Calculated properties

Within DFT-HSE06, InGa4P5 in Imm2 is found to have a computed electronic band gap of 2.21 eV.

Within MACE-MPA-0 (machine-learned potential), MgY3N in #221 is found to have a bulk modulus of 71 GPa.

InGaTe2 in #31 was studied in PET-OMAD-S (machine-learned potential), where its formation energy from the elements equals -0.24 eV/atom.

Hf2VRh9 in P-3m1 was studied in HISS, where its cell volume per atom equals 14.2 A^3/atom.

Within DFT-r2SCAN, InGa5AlAs7 in #160 is found to have a cell volume per atom of 23.6 A^3/atom.

Within DFT-PBEsol, Mg3CdSSeTe2 in Cm (at 3 GPa) is found to have a computed lowest direct band-gap energy E_dir of 1.616 eV.

In the lab, CaO (Fm-3m) shows a volume of 13.91 Å³/atom (diffraction). CaO in #194 was studied in DFT-PBEsol, where its cell volume per atom equals 16.2 A^3/atom.

Sn3S5Se in #146 was studied in r2SCAN+SOC, where its m_h* (harmonic average over directions) equals 1.125 m₀.

Within DFT-HSE06, LaAlSeS in #6 is found to have a min. optical phonon freq. at Γ (imag. as negative) of 121.3 cm^-1.

LiSnAs in #156 was studied in r2SCAN+rVV10, where its computed lowest direct band-gap energy E_dir equals 1.208 eV.

Within DFT (LDA), Pb4CdS4Se in R3m (remark: doubtful: the gap is so narrow that the bands may be inverted) is found to have a m_h* (harmonic average over directions) of 0.155 m₀.

Zr2SiN in #166 was studied in PET-OMAD-S (machine-learned potential), where its bulk modulus equals 160 GPa.

Cd2SeTe in #156 was studied in Stillinger-Weber (force field) (remark: without LO-TO splitting), where its ω_max(Γ) equals 245 cm^-1.

Within DFT-HSE06, K2CuIrH6 in #164 ((0001) plane strained biaxially by +0.5%) is found to have a cell volume per atom of 14.4 A^3/atom.

Within DFT (LDA), TiSi3C4 in #156 (+0.8% [1-100] uniaxial strain) is found to have a computed lowest direct band-gap energy E_dir of 1.300 eV.

Within WC, MnAl in #123 (P = 5 GPa) is found to have a computed electronic band gap of 0.00 eV.